Calculated properties

Compound, Symmetry, Case, measured, Theory, Remark, Result
tetragonal CaMnSi, P4/nmm, "(100) slab, film 9.7 angstroms in thickness", -, DFT (PBEsol), -, density of electronic states g(E) within roughly 0.2 eV on either side of the Fermi level 0.733 states/eV per atom; spin polarization P close to the Fermi level -10.81 %; largest atomic spin magnetic moment 2.229 μB
B2 IrAl, -, "(110) slab, film 10.5 angstroms in thickness", -, DFT (PBE), -, density of electronic states g(E) within roughly 0.2 eV on either side of the Fermi level 0.344 states/eV per atom
trigonal PdNiBi2, P-3m1, "(11-20) slab, film 4.3 angstroms in thickness", -, DFT (PBEsol), -, density of electronic states g(E) within roughly 0.2 eV on either side of the Fermi level 0.541 states/eV per atom
monoclinic Li2Au5, C2/m, "(100) slab, film 4.7 angstroms in thickness", -, DFT (PBE), -, density of electronic states g(E) within roughly 0.2 eV on either side of the Fermi level 0.224 states/eV per atom
AuSn4, -, "(001) thin film, with a thickness of about 10 Å", -, rev-vdW-DF2, -, density of electronic states g(E) within roughly 0.2 eV on either side of the Fermi level 0.469 states/eV per atom
tetragonal Ti2Ni2In, P42/mnm, "(100) slab, film 3.4 angstroms in thickness", -, DFT (PBEsol), -, density of electronic states g(E) within roughly 0.2 eV on either side of the Fermi level 1.279 states/eV per atom
SrSi, Cmcm, "(100) surface, 9.4 Å film", -, PBE+D4, -, density of electronic states g(E) within roughly 0.2 eV on either side of the Fermi level 0.667 states/eV per atom
orthorhombic TaV, Cmmm, "(100) slab, film 9.6 angstroms in thickness", -, DFT-LDA, -, density of electronic states g(E) within roughly 0.2 eV on either side of the Fermi level 1.119 states/eV per atom
CuS2, Pa-3, "(001) surface, 11.5 Å film", -, DFT (PBE), -, density of electronic states g(E) within roughly 0.2 eV on either side of the Fermi level 0.432 states/eV per atom
Pt2GeSi, Pmma, "(100) surface, 9.8 Å film", -, vdW-DF, -, density of electronic states g(E) within roughly 0.2 eV on either side of the Fermi level 0.175 states/eV per atom
tetragonal Ba-122, I4/mmm, "(101) slab, film 3.8 angstroms in thickness", -, DFT (PBE), doubtful, density of electronic states g(E) within roughly 0.2 eV on either side of the Fermi level 1.015 states/eV per atom
orthorhombic CaBi2, Cmcm, -, -, DFT (PBE), -, density of electronic states g(E) within roughly 0.2 eV on either side of the Fermi level 0.377 states/eV per atom
orthorhombic RuNi3, Pmmn, "(100) slab, film 6.2 angstroms in thickness", -, DFT (PBE), -, density of electronic states g(E) within roughly 0.2 eV on either side of the Fermi level 1.855 states/eV per atom
MnP-type nickel monosilicide, -, "(001) slab, film 8.3 angstroms in thickness", -, DFT (PBE), -, density of electronic states g(E) within roughly 0.2 eV on either side of the Fermi level 0.441 states/eV per atom
FeSe, P4/nmm, -, -, DFT (PBEsol), doubtful, density of electronic states g(E) within roughly 0.2 eV on either side of the Fermi level 0.753 states/eV per atom; average band velocity magnitude at E_F 2.517 10⁵ m/s
hexagonal IrCu, P-6m2, "(11-20) slab, film 4.0 angstroms in thickness", -, DFT (PBEsol), -, density of electronic states g(E) within roughly 0.2 eV on either side of the Fermi level 1.108 states/eV per atom
monoclinic Fe2CoNi, Cm, "(010) slab, film 7.5 angstroms in thickness", -, r²SCAN+rVV10, -, density of electronic states g(E) within roughly 0.2 eV on either side of the Fermi level 0.704 states/eV per atom; spin polarization P close to the Fermi level -53.40 %; largest atomic spin magnetic moment 3.147 μB
silicon-II, -, "(001) slab, film 9.8 angstroms in thickness", -, DFT (PBEsol), doubtful, density of electronic states g(E) within roughly 0.2 eV on either side of the Fermi level 0.388 states/eV per atom
trigonal zirconium ditelluride, P-3m1, "freestanding sheet, thickness 1 layer", -, PBE+D3(BJ), -, density of electronic states g(E) within roughly 0.2 eV on either side of the Fermi level 0.335 states/eV per atom
hexagonal TaWN2, P-6m2, "(11-20) slab, film 7.3 angstroms in thickness", -, DFT (PBE), -, density of electronic states g(E) within roughly 0.2 eV on either side of the Fermi level 0.461 states/eV per atom
L12 TiZn3, -, "(111) slab, film 11.1 angstroms in thickness", -, MS2, -, density of electronic states g(E) within roughly 0.2 eV on either side of the Fermi level 0.742 states/eV per atom
Mn3Sn, P63/mmc, -, "ordered moment = 3 μB (hexagonal, AB-stacked breathing kagome, for Mn, neutron diffraction)", r2SCAN meta-GGA, -, density of electronic states g(E) within roughly 0.2 eV on either side of the Fermi level 0.752 states/eV per atom; spin polarization P close to the Fermi level -37.00 %; largest atomic spin magnetic moment 3.113 μB
orthorhombic chromium tetraboride, Immm, -, -, DFT (PBEsol), -, density of electronic states g(E) within roughly 0.2 eV on either side of the Fermi level 0.099 states/eV per atom
rhombohedral CoMn, R-3m, "(10-10) slab, film 4.2 angstroms in thickness", -, DFT (PBEsol), doubtful, density of electronic states g(E) within roughly 0.2 eV on either side of the Fermi level 1.843 states/eV per atom